Within SevenNet-l3i5 (machine-learned potential), C5GeSi4 [I-4, #82] is found to have an elastic modulus C44 of 178.5 GPa, a Voigt-Reuss-Hill Poisson ratio ν_VRH of 0.235, an empirical-model Hv of 19.04 GPa, a speed of sound (longitudinal, polycrystalline) of 9.857 km/s, a transverse sound velocity vt of the polycrystalline aggregate of 5.801 km/s and a θD^el of 864.3 K.

Li3In2 [P-3m1] (on the lattice of Au3In2) was studied in PBE, where its mean distance to the closest neighbouring atom equals 2.841 Å and its average distance from the Li site to the atoms in its nearest-neighbour shell equals 2.997 Å.

Ca2TiVO6 [P4/mmm] (at 4.5 GPa) was studied in PBEsol (remark: doubtful), where its magnetization M equals 0.04 μ_B/atom.

Within PBE+D3, HgZn2SeTe2 [P3m1] (-3.6% biaxial strain in the (0001) plane) is found to have a calculated E_gap of 0.00 eV.

GeSiTi4 [P-6m2, #187] was studied in HSE06 (remark: doubtful: the step to a band edge, which was taken from another method's bands, may not hold here), where its calculated E_gap equals 0.00 eV.

Within PBE, AlNb3Ru8 [R3m, #160] is found to have a density of states within about 0.4 eV of the Fermi energy of 1.108 states/eV per atom.

Within optB88-vdW, B2Te5 [I4/m, #87] (remark: doubtful: it includes the strain energy of another functional's geometry) is found to have a formation energy of 0.22 eV per atom.

Within PBE, NaCrSe2 [C2/m] (at 2 GPa) (remark: not the ground state) is found to have an average volume per atom of 20.2 Å^3/atom. As measured, NaCrSe2 (R-3m) at ambient pressure has a volume of 20.50 Å³/atom (300 K, diffraction).

Within PBE, Li2NbO6Ta [R3, #146] (+2.25% biaxial strain in the (0001) plane) is found to have a perpendicular strain ε⊥ along the (0001) normal of -1.177 %.

MnO2 [I4/m, #87] (no spin) was studied in r2SCAN, where its calculated E_gap equals 0.00 eV. In experiments on MnO2 (α, I4/m), the band gap is 1.3 eV.

Within r2SCAN, Al2HfO6Sr [P4/mmm, #123] is found to have a formation energy of -3.26 eV per atom.

Within PBEsol, Nb2NiO6 [P-1, #2] is found to have an average volume per atom of 12.1 Å^3/atom. In the lab, Nb2NiO6 (Pbcn) shows a volume of 11.09 Å³/atom (diffraction).

CsF2K [P4/mmm, #123] (on the lattice of CsRbF2) was studied in PBE+D3 (remark: without LO-TO splitting), where its highest optical phonon frequency at Γ equals 182 cm^-1.

Ba2Ni5Ge4 [C2/m] (+0.8% biaxial strain in the (010) plane) was studied in r2SCAN, where its a equals 12.57 Å, its b lattice parameter equals 4.014 Å, its lattice constant c equals 9.615 Å, its D_calc equals 6.692 g/cm³, its mean distance to the closest neighbouring atom equals 2.509 Å and its distance from barium to the closest atom in its first coordination shell equals 3.381 Å. When Ba2Ni5Ge4 (C2/m) is measured, a = 12.523, b = 4.056, c = 9.503 Å (on the paper's own axes).

Se [Pm-3m, #221] was studied in PBE, where its average volume per atom equals 22.6 Å^3/atom. In the lab, Se (P21/c) shows a volume of 28.47 Å³/atom (173 K, diffraction).

Within PBE, BiO6Pb2Y [Fm-3m, #225] is found to have an average volume per atom of 15.8 Å^3/atom.

LiZnC12 [P6/mmm] (on the lattice of LiMgC12) was studied in PBE, where its mean distance to the closest neighbouring atom equals 1.569 Å and its avg. NN distance at the Zn site (12 neighbors) equals 2.581 Å.

Sc2Se2Te [R3m, #160] was studied in MACE-MPA-0+D3(BJ) (machine-learned potential) (remark: without LO-TO splitting), where its highest optical phonon frequency at Γ equals 265 cm^-1.

Within r2SCAN, B3 MgO (on the lattice of ZnO) is found to have a bulk elastic modulus of 128 GPa. As measured, unstrained MgO (phase not stated) has a bulk modulus of 166 GPa (293 K, cubic, from single-crystal elastic constants).

Within PBE, PdCo3Si8 [R-3m] (at 7.5 GPa) is found to have a density of states within about 0.4 eV of the Fermi energy of 0.269 states/eV per atom.

Co2CuNi [P-6m2, #187] was studied in SevenNet-0 (machine-learned potential), where its bulk elastic modulus equals 225 GPa.

rhombohedral Sb2Se3 [R-3m] was studied in PET-OMAD-S+D3(BJ) (machine-learned potential), where its Voigt–Reuss–Hill shear modulus equals 23.17 GPa, its Hill-averaged Young's modulus equals 60.13 GPa, its elastic modulus C11 equals 82.91 GPa, its elastic modulus C12 equals 28.67 GPa, its elastic modulus C13 equals 38.46 GPa and its elastic modulus C33 equals 68.51 GPa.

Within PBEsol, CGe2Sn3 [P3m1, #156] is found to have a density of states within about 0.2 eV of the Fermi energy of 0.305 states/eV per atom.

SrPdZnGe2 [I-4m2] (+3% uniaxial strain along [100]) was studied in PBE+SOC, where its calculated E_gap equals 0.00 eV.

Ge2ScSb3Se8 [C222] was studied in PBE, where its calculated E_gap equals 0.16 eV.

marcasite-type RuSb2 (+1% biaxial strain in the (001) plane) was studied in PET-OMat-S+D3(BJ) (machine-learned potential), where its average volume per atom equals 21.4 Å^3/atom. In the lab, unstrained RuSb2 (Pnnm) shows a volume of 21.05 Å³/atom (diffraction).

Within PBE, SrMgF4 [Pmn21] is found to have an a of 3.788 Å, a b lattice parameter of 6.044 Å, a lattice constant c of 6.836 Å, a D_calc of 3.987 g/cm³ and a mean distance to the closest neighbouring atom of 2.144 Å. When SrMgF4 (Cmcm) is measured, the density is 3.9 g/cm³ (X-ray density, X-ray powder diffraction).

HfS8Ti3 [P-4m2, #115] was studied in SevenNet-0 (machine-learned potential), where its average volume per atom equals 18.4 Å^3/atom.

LiSScTe [Pmm2, #25] (-1% biaxial strain in the (001) plane) was studied in r2SCAN0 (remark: doubtful: the step to a band edge, which was taken from another method's bands, may not hold here), where its calculated lowest direct bandgap equals 1.740 eV.

Within SevenNet-l3i5 (machine-learned potential), Fe3GaZr2 [P63/mmc, #194] (+1.6% biaxial strain in the (10-10) plane) is found to have a strain energy of 4.689 meV per atom and a mean biaxial stress (tension positive) of 3.075 GPa.

Al2PtRh [P4/mmm, #123] (-2.25% biaxial strain in the (001) plane, other dimensions held) was studied in PBEsol, where its calculated E_gap equals 0.00 eV.

Within PBE, Li4Mn3Nb3O16Te2 [Cm, #8] (+2.4% uniaxial strain along [010]) (remark: not the ground state) is found to have an average volume per atom of 12.7 Å^3/atom.